Calculated properties

tetragonal Au5PtY4Ca2 in I4/mmm by r2SCAN -> D(E) averaged from about 0.4 eV below to about 0.4 eV above E_F 0.555 states/eV per atom, highest zone-center phonon frequency of the computed cell 195.8 1/cm, formation energy referenced to the P4/mmm phases of CaY2Au3 and CaY2Pt3 -4.941 meV atom⁻¹
Ni2PbO4 in Fd-3m by LDA -> D(E) averaged from about 0.4 eV below to about 0.4 eV above E_F 0.581 states/eV per atom, spin polarization near E_F 24.36 %, max. atomic spin moment m_s 1.064 μ_B
tetragonal AlMoV4 in P4/mmm by HISS -> D(E) averaged from about 0.4 eV below to about 0.4 eV above E_F 0.598 states/eV per atom
monoclinic Ti6C3N2 in C2/m by r2SCAN+SOC -> D(E) averaged from about 0.4 eV below to about 0.4 eV above E_F 0.343 states/eV per atom
tetragonal ZnPt3V2 in P4/mmm by HSE06 -> D(E) averaged from about 0.4 eV below to about 0.4 eV above E_F 0.401 states/eV per atom
Ti3C2Sn MAX phase in P63/mmc by r2SCAN -> D(E) averaged from about 0.4 eV below to about 0.4 eV above E_F 0.326 states/eV per atom
SrZnCdGeSi in C2 by LDA -> D(E) averaged from about 0.4 eV below to about 0.4 eV above E_F 0.271 states/eV per atom
monoclinic ordered ZrSi0.25Ge1.75 in Cm by r2SCAN -> D(E) averaged from about 0.4 eV below to about 0.4 eV above E_F 0.293 states/eV per atom, highest zone-center phonon frequency of the computed cell 281.2 1/cm, formation energy referenced to the Cmcm phases of ZrSi2 and ZrGe2 5.854 meV atom⁻¹
trigonal ordered Ta0.5Nb0.5N in P31m by HISS (remark: doubtful) -> D(E) averaged from about 0.4 eV below to about 0.4 eV above E_F 0.062 states/eV per atom
monoclinic CuAu2 in C2/m by BEEF-vdW -> D(E) averaged from about 0.4 eV below to about 0.4 eV above E_F 0.293 states/eV per atom
rhombohedral PtPd2Te6 in R-3 by PBEsol -> D(E) averaged from about 0.4 eV below to about 0.4 eV above E_F 0.467 states/eV per atom, G_VRH 33.27 GPa, polycrystalline Young's modulus (Hill) 86.04 GPa, highest zone-center phonon frequency of the computed cell 183.1 1/cm, formation energy referenced to the P-3m1 phases of PdTe2 and PtTe2 2.155 meV atom⁻¹, VRH Poisson's ratio 0.293
monoclinic In4PN2Sb in Pm by PBEsol -> D(E) averaged from about 0.4 eV below to about 0.4 eV above E_F 0.173 states/eV per atom, G_VRH 26.22 GPa, polycrystalline Young's modulus (Hill) 70.54 GPa, highest zone-center phonon frequency of the computed cell 488.6 1/cm, formation energy referenced to the Pmm2 phases of In4N3Sb and In4P3Sb 28.11 meV atom⁻¹, VRH Poisson's ratio 0.345
CuSiS3 in Pmma by r2SCAN+SOC -> D(E) averaged from about 0.4 eV below to about 0.4 eV above E_F 0.363 states/eV per atom
tetragonal Pd4PtNiMg6 in I4/mmm, [001] axis strained by +1.6%, remaining dimensions unchanged by AM05 -> D(E) averaged from about 0.4 eV below to about 0.4 eV above E_F 0.314 states/eV per atom
BaEuRu2Ir2Ge4 in C222 by PBEsol+U+SOC -> D(E) averaged from about 0.4 eV below to about 0.4 eV above E_F 0.450 states/eV per atom, max. atomic spin moment m_s 6.674 μ_B, maximum magnitude of the site-projected orbital moment 0.047 μ_B
hexagonal manganese telluride in P6_3/mmc by HSE06 (remark: not the ground state) -> D(E) averaged from about 0.4 eV below to about 0.4 eV above E_F 0.347 states/eV per atom, spin polarization near E_F 25.39 %, max. atomic spin moment m_s 4.250 μ_B [experiment: ordered moment 4.62 μB (for Mn, at 2 K, by neutron diffraction, on a single crystal)]